First-principles data

c-boron phosphide
functional: HSE06@PBE
calculated band gap: 2.0 eV
measured: band gap = 2.0 eV (300 K)

Fe-Pt-Ni compound Fe₃PtNi₂ [C2/m], biaxially strained by +2% in the (001) plane
functional: revPBE
density of states within about 0.2 eV of the Fermi level: 0.626 states/eV per atom
spin polarisation near the Fermi level: -50.50 %
largest spin moment on one atom: 2.853 μB